NbSeCl$_{3}$ [P2/c, No. 13] by r2SCAN+rVV10 → volume 24.8 Å³/atom; vs lab value: volume = 25.03 Å³/atom (293 K, diffraction)
CuFeO$_{3}$ [R$\bar{3}$, No. 148] by r2SCAN+U → calculated band gap 0.75 eV
Li$_{4}$Sn$_{5}$Bi$_{3}$ [R3m, No. 160] by DFT-r2SCAN → energy of formation -0.22 eV/atom
Lu$_{2}$Sc$_{2}$ReNi$_{3}$ [Pn$\bar{3}$m, No. 224] by DFT-r2SCAN → energy of formation -0.28 eV/atom
ZrBeSi [P6$_{3}$/mmc, No. 194] by DFT-PBE → energy of formation -0.75 eV/atom
La$_{4}$ReI$_{5}$ [C2/m, No. 12] by DFT-r2SCAN → density 5.64 g/cm³, energy above competing phases 15 meV/atom, cohesive energy 4.23 eV/atom, states at Fermi level 0.49 per eV per atom
CaPt$_{6}$B$_{3}$ [P$\bar{3}$m1, No. 164] by DFT-r2SCAN → calculated band gap 0.00 eV
gold monochloride (AuCl) [P2$_{1}$/m, No. 11] by r2SCAN+rVV10 → net moment 0.00 μB/atom
BiZnO$_{2}$I [P4mm, No. 99] by DFT-HSE06 → calculated band gap 2.82 eV
ThCo$_{2}$B$_{6}$ [Immm, No. 71] by DFT-r2SCAN → largest atomic moment 0.51 μB, magnetisation 0.16 T, size of the spin polarisation at Fermi level 3 %, lead of parallel spins over the best other order 7 meV per magnetic atom
Ti$_{6}$GaSn [P$\bar{3}$m1, No. 164] by DFT-PBE → volume 17.2 Å³/atom
ordered K$_{0.5}$Li$_{0.5}$F [P4/nmm, No. 129] by r2SCAN0 → calculated band gap 10.24 eV